Computed values

half-Heusler MnIrSn by revPBE => spin moment of Mn 3.61 μB
Mn7SiO12 [#142] by vdW-DF3-opt2 => spin moment of Mn 3.85 μB
alpha-MnAs by revPBE+D3 => spin moment of Mn 2.48 μB, spin moment of As 0.09 μB [measured: ordered moment 2.7 μB (NiAs type, powder, for Mn, 293 K, magnetic form factor extrapolated to zero scattering vector, neutron diffraction), ordered moment 0.23 μB (NiAs type, for As, antiparallel to Mn moment, ferromagnetic state, neutron diffraction)]
calcite-type MnCO3 by vdW-DF3-opt2 => spin moment of Mn 4.14 μB [measured: ordered moment 5 μB (calcite, for Mn)]
spinel MnCr2S4 by r2SCANh => spin moment of Mn 4.25 μB, spin moment of Cr 2.92 μB [measured: ordered moment 4.7 μB (for Mn, at 4.2 K, by neutron diffraction), ordered moment 3 μB (powder, for Cr, 4.2 K, neutron diffraction)]
cubic perovskite KMnF3 [#221] by PBE+U => spin moment of Mn 4.25 μB [measured: ordered moment 5 μB (perovskite, for Mn)]
B1 MnO by HSEsol => spin moment of Mn 4.21 μB [measured: ordered moment 5 μB (for Mn, neutron diffraction)]
hexagonal Mn3Ge [#194] by r2SCAN meta-GGA => spin moment of Mn 3.67 μB [measured: ordered moment 2.2 μB (hexagonal, breathing kagome, for Mn, 10 K, polarized neutron diffraction)]
orthorhombic bixbyite Mn2O3 by revPBE+D3 (remark: D3 may have made this false) => spin moment of Mn 3.23 μB [measured: ordered moment 3.5 μB (for Mn, 2 K, neutron powder diffraction)]
tetragonal Mn2B [I4/mcm] by revPBE => spin moment of Mn 1.52 μB, spin moment of B 0.00 μB
Cs2KMnF6 [Fm-3m] by LAK => spin moment of Mn 3.27 μB
spinel ZnMn2O4 by revPBE+D3 => spin moment of Mn 3.11 μB
FeSi-type MnSi, geometry: r2SCAN by r2SCAN with its own U and V (remark: with U alone) => spin moment of Mn 3.42 μB [measured: ordered moment 0.4 μB (cubic B20, for Mn, helimagnetic ordered state)]
cubic perovskite TlMnCl3 [#221] by revPBE => spin moment of Mn 4.35 μB [measured: TlMnCl3 (phase not stated): ordered moment 4.7 μB (for Mn, 77 K)]
tetragonal Mn2Sb [P4/nmm] by revPBE => spin moment of Mn 3.56 μB [measured: ordered moment 2.13 μB (single crystal, for Mn, single-crystal neutron diffraction extrapolated to 0 K)]
Sm2Mn3Sb4S12 [#12] by PBE+U (remark: 4f moments left out) => spin moment of Mn 4.39 μB
scacchite (MnCl2) [#166] by optB86b-vdW => spin moment of Mn 4.33 μB
Mn2SiO4 [Pnma] by vdW-DF3-opt2 => spin moment of Mn 4.11 μB [measured: ordered moment 2.56 μB (tephroite, single crystal, for Mn, 20 K, M1 site, antiferromagnetic component, in applied magnetic field, polarized neutron diffraction)]
BaMnF4 [#36] by RPBE => spin moment of Mn 4.17 μB [measured: ordered moment 4.8 μB (for Mn, neutron diffraction)]
Bi2MnTe4 [#166] by r2SCAN+D4 => spin moment of Mn 4.48 μB [measured: ordered moment 4.04 μB (for Mn, 10 K, neutron powder diffraction)]
Heusler Ru2MnSi [#225] by revPBE => spin moment of Mn 3.00 μB
MnNi [P4/mmm] by r2SCAN+rVV10 => spin moment of Mn 3.76 μB, spin moment of Ni 1.02 μB [measured: MnNi (CuAu (L1_0) type, P4/mmm): ordered moment 4 μB (for Mn, 77 K, neutron diffraction)]
β-MnS by PBE0 => spin moment of Mn 4.30 μB [measured: ordered moment 5 μB (β, for Mn, 4.7 K)]
wolframite-type MnMoO4 by r2SCAN meta-GGA => spin moment of Mn 3.96 μB